Calculated properties

In₂AlGaO₆ (R3, No. 146), -3% biaxial strain parallel to (0001) by PBE+D3 (remark: doubtful) → hole mass (harmonic mean over directions) 2.123 m_e
InVCSn (P3m1, No. 156) by DFT-PBE (remark: doubtful) → energy of formation 0.7 eV/atom
SnSi2Ge3 (Imm2), +1% uniaxial strain along [001], other dimensions held by DFT (r2SCAN) → computed band gap 0.5 eV
MoReS₄, nanosheet, in-plane strain: -1.6%, biaxial by DFT-PBE → mean distance to the nearest neighbour 2.392 Å, height between the outermost atoms 3.332 Å, shortest distance from Re to its first shell of neighbours 2.377 Å, longest distance from Re to its first shell of neighbours 2.408 Å
InAlPAs (P3m1, No. 156), +0.5% biaxial strain parallel to (0001) by DFT-PBEsol (remark: doubtful) → static permittivity 13
SrLaNi₃O₇ (Cm, No. 8) by PBE+U → computed gap between filled and empty bands at the mesh's k-points, which can be wider than the band gap (0 if under 0.1 eV) 1.56 eV
Ta₂Ru₂IrCo₃ (C2/m, No. 12) by DFT-PBEsol → volume 13 Å³/atom
Mn₃Ru₃In₂C₂ (Pmmm, No. 47) by DFT-PBEsol (remark: not the ground state) → density 9.448 g/cm³, mean distance to the nearest neighbour 2.138 Å, lattice constant a 3.886 Å, lattice constant b 4.022 Å, lattice constant c 8.116 Å
TaMoSSe₃ (P3m1, No. 156), -1% biaxial strain parallel to (0001) by PBE+D3(BJ) → strain normal to the (0001) plane 0.313 %
NbAl₂ (P6/mmm, No. 191) by revPBE → volume 16 Å³/atom
L12 Fe₃Ga, spin-unpolarized by rSCAN → density of states within about 0.4 eV of the Fermi level 2.227 states/eV per atom, energy relative to the ferromagnetic start 1039 meV per Fe atom
Al₂O₃ (C2/c, No. 15) by DFT-PBEsol → volume 12 Å³/atom; vs measured: Al2O3 (R-3c): volume 8.47 Å³/atom (diffraction)
Ba₄Nb₂O₉ (P3̄m1, No. 164) by SevenNet-l3i5 (machine-learned potential) → energy of formation -2.8 eV/atom
B2 RhFe by WC → volume 13 Å³/atom; vs measured: volume 13.41 Å³/atom (diffraction)
Bi₃InN₄ (Pm3̄m, No. 221) by DFT (LDA) → bulk modulus 151 GPa
K2SeBr3I3 (R3m) by HSE06@PBE → computed smallest direct gap 1.948 eV
CoCuAl₄ (P4/mmm, No. 123) by revPBE → density of states within about 0.2 eV of the Fermi level 0.500 states/eV per atom
InGa₂BN₄ (P3m1, No. 156), keeping the InAl₂BN₄ lattice by B3LYP → computed band gap 2.7 eV
Zr2TiSnTe8 (P2/m), +1% uniaxial strain along [100] by PBE+D3(BJ) → density of states within about 0.4 eV of the Fermi level 0.429 states/eV per atom, energy relative to the unstrained cell 0.181 meV/atom, uniaxial stress, positive in tension 0.428 GPa
CuScSn2O6 (R3) by MACE-MPA-0 (machine-learned potential) → volume 12 Å³/atom
FeSb₃ skutterudite by SevenNet-0 (machine-learned potential) → shear modulus (Hill average) 19.75 GPa, Young's modulus (Hill average) 54.68 GPa, elastic constant C11 125.1 GPa, elastic constant C12 55.96 GPa, elastic constant C44 13.32 GPa, Poisson's ratio (Hill average) 0.385
face-centered cubic Cu by SevenNet-l3i5 (machine-learned potential) → volume 12 Å³/atom; vs measured: volume 11.49 Å³/atom (180 K, diffraction)
IrPb (P6/mmm, No. 191) by DFT (r2SCAN) → volume 21 Å³/atom; vs measured: IrPb (P63/mmc): volume 19.21 Å³/atom (diffraction)
WVS₄ (P3̄m1, No. 164) by PBE+D3(BJ) → energy of formation -1.0 eV/atom